crystal; symmetry; case; method; result; experiment
GdBiO₃; #84; -; hybrid DFT (HSE06); calculated bandgap energy 2.96 eV; GdBiO3 (fluorite-type cubic, Fm-3m): band gap 2.25 eV (powder, UV-Vis diffuse reflectance)
ordered BaHf₀.₅Zr₀.₅O₃; #225; -; DFT (r2SCAN); magnetic moment 0.00 μB/atom; -
wurtzite NiO; -; -; DFT (r2SCAN); magnetic moment 0.00 μB/atom; -
ZrSn₂O₆; #60; -; DFT (r2SCAN); ΔE_f -2.46 eV atom⁻¹; -
InSnTaS₆; #149; -; DFT (r2SCAN); "density 4.68 g/cm^3; atomization energy per atom 4.19 eV atom⁻¹"; -
NaLuSc₂In₂Se₆; #63; -; r2SCAN+rVV10; bulk modulus K 46 GPa; -
Tm₂GaSiSe₄; #164; -; DFT (r2SCAN); bulk modulus K 25 GPa; -
Pb₂HfO₆(010); #60; against: Si; band alignment (HSE06, as a correction to r2SCAN+rVV10); "electron barrier height Φ_e from silicon calculated with the HSE06 hybrid functional -1.74 eV; energy barrier for hole transfer from silicon calculated with the HSE06 hybrid functional 2.69 eV; min(CBO, VBO) vs. Si (HSE06) -1.74 eV"; -